Simulation summary

We ran SevenNet-0 (machine-learned potential) on InGaO3 (space group Pna21) and found that its average volume per atom is 11.1 Å3/atom. Experiment gives InGaO3 (P63/mmc) a volume of 11.42 Å³/atom (diffraction).